Computed values

compound  symmetry  method  atomic volume [A^3/atom]  expt.
Ba2AcNb7O17  P2/m  DFT (r2SCAN)  13.7  -
As2S3  Cmc21  r2SCAN+rVV10  25.1  As2S3 (P21/c): volume = 23.38 Å³/atom (diffraction)